Simulation summary

(010) double perovskite Sr$_{2}$InReO$_{6}$ surface, 8.6 Å film
functional: PBEsol
net magnetic moment μ: 0.2 Bohr magnetons per atom

CoAu$_{2}$Ga$_{2}$ in P3m1
functional: HISS
net magnetic moment μ: 0.4 Bohr magnetons per atom

cubic perovskite strontium ferrate(IV)
functional: PBEsol
net magnetic moment μ: 0.7 Bohr magnetons per atom
experimental value: saturation moment per atom = 0.7 μB (in a saturating field, 4 K, pulsed-field magnetization along [111])

Pt$_{4}$NiAg in P4/mmm
functional: r2SCAN+rVV10
net magnetic moment μ: 0.3 Bohr magnetons per atom

(110) Ti$_{2}$V$_{2}$GaS$_{8}$ surface in Imm2, 9.7 Å film
functional: PBEsol
net magnetic moment μ: 0.1 Bohr magnetons per atom

Mn$_{5}$FeCo$_{6}$ in Cmmm
functional: PBEsol
net magnetic moment μ: 2.1 Bohr magnetons per atom

TiCl$_{3}$ (titanium(III) chloride) in C2/c, ultrathin sheet, 2 layers
functional: HSE06+D3(BJ)
net magnetic moment μ: 0.2 Bohr magnetons per atom

(100) VPd$_{5}$ surface in Cmmm, 5.8 Å film
functional: PBEsol
net magnetic moment μ: 0.2 Bohr magnetons per atom

Zr$_{5}$MnSb$_{2}$ in I4/mcm
functional: MS-PBEl
net magnetic moment μ: 0.2 Bohr magnetons per atom

(11$\bar{2}$0) PtNi$_{6}$ surface in R$\bar{3}$m, 3.8 Å film
functional: PBEsol
net magnetic moment μ: 0.7 Bohr magnetons per atom

TiCoRh in P2/c
functional: r²SCAN
remark: doubtful: it relaxed to a cell whose proportions differ from the given one's by over 8%
net magnetic moment μ: 0.4 Bohr magnetons per atom

Fe5S4 in I4/m
functional: PBEsol
net magnetic moment μ: 0.5 Bohr magnetons per atom

(10$\bar{1}$0) PdNi$_{2}$ surface in P$\bar{3}$m1, 6.7 Å film
functional: PBEsol
net magnetic moment μ: 0.6 Bohr magnetons per atom

PuI$_{3}$ (plutonium triiodide) in Cmcm, ultrathin sheet, 2 layers
functional: optPBE-vdW
net magnetic moment μ: 1.2 Bohr magnetons per atom

Co3Al2B2 in Cmmm, (100) surface, 4.4 Å film
functional: vdW-DF-C09
net magnetic moment μ: 0.1 Bohr magnetons per atom

MnGeCl$_{4}$ in C2/m
functional: LDA
net magnetic moment μ: 0.8 Bohr magnetons per atom

(100) Cs$_{2}$ReFBr$_{5}$ surface in I4mm, 3.7 Å film
functional: r2SCAN+D3(BJ)
remark: not the ground state
net magnetic moment μ: 0.3 Bohr magnetons per atom

Mg6MnGa2, (10-10) film, about 14 Å thick (on the ordered crystal's own axes), with Al for the outermost Ga
functional: r²SCAN
net magnetic moment μ: 0.4 Bohr magnetons per atom

(100) RbCrI$_{3}$ surface in C2/m, 6.8 Å film
functional: HSE12
net magnetic moment μ: 0.8 Bohr magnetons per atom

Cu$_{2}$MoBr$_{6}$ in R$\bar{3}$, ultrathin sheet, 1 layer
functional: TM
net magnetic moment μ: 0.2 Bohr magnetons per atom

(101) Fe$_{2}$Ir$_{3}$Zn surface in P4/mmm, 7.8 Å film
functional: r²SCAN
net magnetic moment μ: 1.1 Bohr magnetons per atom

Fe2Ni7 in P-31m, (0001) surface, 18.1 Å film
functional: r²SCAN
net magnetic moment μ: 1.2 Bohr magnetons per atom

RhPd, (0001)-oriented slab, about 9 Å thick ({0001} on the underlying hexagonal axes), with Ni for the outermost Pd
functional: rVV10
net magnetic moment μ: 0.6 Bohr magnetons per atom

(10$\bar{1}$0) UHg$_{2}$ surface in P6/mmm, 17.6 Å film
functional: PBEsol+SOC
net magnetic moment μ: 1.0 Bohr magnetons per atom

(11$\bar{2}$0) AcCuTeO$_{6}$ surface in P312, 5.2 Å film
functional: HSE06
net magnetic moment μ: 0.0 Bohr magnetons per atom

TaGeSb, (100)-oriented slab, about 7 Å thick (on the ordered crystal's own axes), with V for the outermost Ta
functional: LDA
net magnetic moment μ: 0.2 Bohr magnetons per atom

NiFe$_{2}$Se$_{4}$ in C2/m
functional: r2SCAN+rVV10
remark: doubtful
net magnetic moment μ: 0.7 Bohr magnetons per atom

(110) inverse Heusler Mn$_{2}$CoSb surface, 8.3 Å film
functional: HSE03
net magnetic moment μ: 2.4 Bohr magnetons per atom

CsReCl$_{6}$, (11$\bar{2}$0)-oriented slab, about 14 Å thick (on the ordered crystal's own axes)
functional: r²SCAN
net magnetic moment μ: 0.2 Bohr magnetons per atom

(100) tetragonal Heusler FeRh$_{2}$Sn surface, 8.2 Å film
functional: HSE06
net magnetic moment μ: 1.1 Bohr magnetons per atom

(100) RbNa$_{2}$NiO$_{2}$ surface in I4/mmm, 6.9 Å film
functional: PBEsol
net magnetic moment μ: 0.2 Bohr magnetons per atom

EuPd$_{5}$ in Cmmm
functional: optPBE-vdW
net magnetic moment μ: 1.1 Bohr magnetons per atom